Crystal	Symmetry	System	Functional	Remark	Result	measured
Rh2CoSn	I4/mmm, No. 139	-	r²SCAN	-	net magnetization 0.7 Bohr magnetons per atom	saturation moment per atom 0.61 μB
Ca2C	P4/mmm, No. 123	-	r2SCAN with the coupling to phonons	-	r2SCAN Sommerfeld coefficient 7.25 mJ/(mol K²)	-
BiRhO3	Cmcm, No. 63	temperature: 300	Boltzmann equation in PET-MAD, on a structure that the potential relaxed and DFT didn't	-	mean lattice thermal conductivity κL at room temperature (BTE, machine learning potential) 15.09 W m⁻¹ K⁻¹; phonon thermal conductivity in the direction of highest conductivity at room temperature from Boltzmann transport calculations with an ML potential 26.48 W m⁻¹ K⁻¹; smallest eigenvalue of κ_lat (ML potential, phonon BTE, T = 300 K) 5.98 W m⁻¹ K⁻¹; ratio of largest to smallest principal lattice thermal conductivity at room temperature from the phonon Boltzmann equation with a machine-learnt potential 4.43; directionally averaged lattice thermal conductivity κL of the isotopically pure crystal at room temperature from the phonon BTE with an ML potential 15.11 W m⁻¹ K⁻¹; mean relative phonon linewidth at room temperature (BTE, machine-learning potential) 1.2 %	-
soda ash	C2, No. 5	-	r²SCAN	-	ε(0) 6	Na2CO3 (phase not stated): static permittivity 8.75 (291 K, at 0.2 MHz)
BaIn2W2O8	R-3m	-	r²SCAN	-	DOS effective mass of electrons mde 4.32 m_e; lightest principal electron mass 0.94 m_e; energy separation to the next conduction band at the CBM 1.00 eV; hole density-of-states effective mass 1.17 m_e; smallest principal effective mass of holes 0.47 m_e; mh* along the heaviest direction 18.8 m_e	-
Sr2LaN2Cl	P-3m1, No. 164	-	r²SCAN	-	net magnetization 0.0 Bohr magnetons per atom	-
CsNiI3	P63/mmc, No. 194	-	r2SCAN+rVV10	-	electron band mass 3.52 m_e	-
Li11O4(PO4)	P2, No. 3	-	r²SCAN	-	net magnetization 0.0 Bohr magnetons per atom	-
Rb4Na2Zn2O5	C2/m, No. 12	-	an optimally tuned hybrid with spin-orbit coupling	-	computed bandgap 4.1 eV	-
LiPdSb	F-43m	-	r2SCAN, for the best-conducting or the mean polarisation	above a zero of ε1 at 3.33 eV that is too damped to count	lowest plasmon energy (best-conducting or mean polarization) 14.85 eV	-
RbAg3SeBr2	Cmme	-	r²SCAN	-	net magnetization 0.0 Bohr magnetons per atom	-
KAsS2	Cc	-	r2SCAN+rVV10	-	ρ 2.64 g cm⁻³; energy relative to competing phases 27 meV/atom; cohesive energy (E_coh) 3.29 eV/atom	-